Computed values

(001)-oriented β-TaNO surface, 10.2 Å film / DFT-PBEsol / ionization potential 6.96 eV
(0001)-oriented corundum-type In<sub>2</sub>O<sub>3</sub> surface, 7.4 Å film / DFT-r2SCAN / ionization potential 6.73 eV [experimental value: In2O3 (Ia-3): ionisation energy = 8.15 eV]
InGa<sub>2</sub>P<sub>2</sub>As, (100) film, about 8 Å thick (on the ordered crystal's own axes) / HSE06@PBE / ionization potential 5.52 eV
MoSSe [P63mc], sheet, 4 layers / PBE+D3(BJ) (remark: doubtful) / ionization potential 3.57 eV
(11-20)-oriented rhombohedral PbCdTe<sub>2</sub> surface [R-3m], 9.0 Å film / DFT (LDA) / ionization potential 4.86 eV
Cu2O [Pn-3m], (111) surface, 9.8 Å film / DFT-HSE06 / ionization potential 5.68 eV [experimental value: ionisation energy = 5.78 eV ((111) face, 90 K, 6 eV laser photoemission)]
(11-20)-oriented rhombohedral InAlSb<sub>2</sub> surface [R3m], 6.7 Å film / DFT-PBE / ionization potential 4.61 eV
Cd3SeS2 [Imm2], (100) surface, 8.4 Å film / DFT-PBEsol / ionization potential 5.90 eV
(010)-oriented monoclinic BiSb<sub>3</sub>S<sub>2</sub>Te<sub>4</sub> surface [Cm], 8.3 Å film / r²SCAN+D3(BJ) / ionization potential 5.10 eV
(10-10)-oriented trigonal Cd<sub>3</sub>Hg<sub>3</sub>S<sub>3</sub>TeSe<sub>2</sub> surface [P31m], 19.3 Å film / DFT-PBEsol / ionization potential 5.42 eV
(110)-oriented tetragonal Sc<sub>3</sub>Y<sub>2</sub>N<sub>5</sub> surface [I4/mmm], 4.7 Å film / r²SCAN+D3(BJ)-ATM / ionization potential 3.15 eV
Cs2GeCl6 [Fm-3m], (111) surface, 5.9 Å film / revPBE / ionization potential 6.50 eV